Simulation summary

Crystal; Symmetry; System; Theory; Remark; Result; experimental value
cubic tetranickel nitride; -; -; GGA-PBEsol; -; net magnetization 0.27 μB/atom; -
beta-NiZn; Pm-3m; -; GGA-PBE; -; V/N 12.1 Å³ per atom; volume = 12.30 Å³/atom (diffraction)
WMoO6; Amm2, orthorhombic; +1.5% biaxial strain in the (001) plane; rev-vdW-DF2; doubtful: the gap is so narrow that the bands may be crossed or inverted; calculated VBM–CBM gap 0.14 eV; -
AuCu5I6; P3m1, trigonal; -; GGA-PBE; -; mh* (harmonic average over directions) 0.538 m0; -
CsRbGe2I6; Pm, monoclinic; -; GGA-PBEsol; doubtful; "average high-frequency dielectric constant 4.806; orientationally averaged refractive index in the long-wavelength limit 2.192"; -
Ge; P43212; +2.4% uniaxial strain along [110], other dimensions held; Tersoff (force field); without LO-TO splitting; highest phonon wavenumber at q = 0 (without LO–TO splitting) 283 cm-1; unstrained Ge (diamond, Fd-3m): highest zone-centre phonon = 300.7 cm⁻¹ (single crystal, 298 K, Raman scattering)
BaCaHf2O6; Fm-3m, cubic; -; PBEsol+U; -; bulk elastic modulus 171 GPa; -
rutile SnO2; P42/mnm; +1.5% uniaxial strain along [001], other dimensions held; CHGNet 0.3.0+D3(BJ) (machine-learned potential); without LO-TO splitting; highest phonon wavenumber at q = 0 (without LO–TO splitting) 669 cm-1; unstrained SnO2 (rutile, P42/mnm): highest zone-centre phonon = 779.5 cm⁻¹ (powder, 80 K, Raman spectroscopy)
A15 Nb3Ir; -; -2.4% biaxial strain in the (001) plane; GGA-PBEsol; -; V/N 16.1 Å³ per atom; unstrained Nb3Ir (Pm-3n): volume = 16.89 Å³/atom (diffraction)
NbMnAs5; Pnma, orthorhombic; -; GGA-PBE; -; ΔHf -0.21 eV/atom; -
MnPdPtNi; Pmmm; -; PET-OMat-S (machine-learned potential); -; "isotropic shear modulus μ (Hill approximation) 73.77 GPa; Young's modulus E in the Hill approximation 190.9 GPa; VRH Poisson's ratio 0.294; longitudinal sound velocity vl (polycrystalline) 4.514 km/s; speed of sound (shear waves, polycrystal) 2.437 km/s; θD^el 337.0 K"; -
yttrium trifluoride (YF3); Pm-3m, cubic; -; PBE0; -; calculated minimum vertical band gap 10.40 eV; -
MgBe4SSe4; Imm2; -; PBE+SOC; doubtful: it includes the strain energy of another functional's geometry; ΔHf -0.88 eV/atom; -
Ga2AsSb; P-4m2, tetragonal; at 1 GPa; GGA-PBEsol; -; "unit-cell parameter a 4.161 Å; unit-cell parameter c 11.69 Å; crystallographic density Dx 5.516 g/cm3; avg. NN distance rNN 2.529 Å; minimum first-shell distance around Ga 2.485 Å; maximum first-shell Ga–neighbour separation r_max 2.601 Å"; -
MoAg; Cmmm, orthorhombic; -; PET-MAD-S 1.6 (machine-learned potential); without LO-TO splitting; highest phonon wavenumber at q = 0 (without LO–TO splitting) 184 cm-1; -
ZrSnS3Te; P3m1, trigonal; -0.5% biaxial strain in the (0001) plane; PBE+D3(BJ); -; V/N 24.0 Å³ per atom; -
NaAsF4; R-3m, rhombohedral; -; GGA-PBE; doubtful; effective mass of electrons 1.76 m0; -
ScAlN2; P3m1, trigonal; at 15 GPa; r²SCAN; -; V/N 10.9 Å³ per atom; -
WVCN; P2/m, monoclinic; -; r²SCAN; -; "crystallographic density Dx 11.41 g/cm3; avg. NN distance rNN 2.109 Å; unit-cell parameter a 4.936 Å; lattice parameter b 2.863 Å; unit-cell parameter c 5.372 Å; β angle of the conventional unit cell 90.04 degrees"; -
PbSi2Ge3; Cm; -; r²SCAN; -; N(E) within ~0.4 eV of EF 0.082 states/eV per atom; -
Rb3TaNb2O9; Cm, monoclinic; -; HSE06@PBE; -; calculated VBM–CBM gap 4.14 eV; -
Ti6GaAlC2; P4/mmm, tetragonal; -; MACE-MPA-0 (machine-learned potential); -; ΔHf -0.64 eV/atom; -
CdZnGeO4; Pmma; -; HSEsol; -; calculated VBM–CBM gap 2.12 eV; -
SiGe; R3m, rhombohedral; -; GGA-PBEsol; -; "unit-cell parameter a 3.921 Å; unit-cell parameter c 38.41 Å; crystallographic density Dx 3.925 g/cm3; avg. NN distance rNN 2.388 Å"; -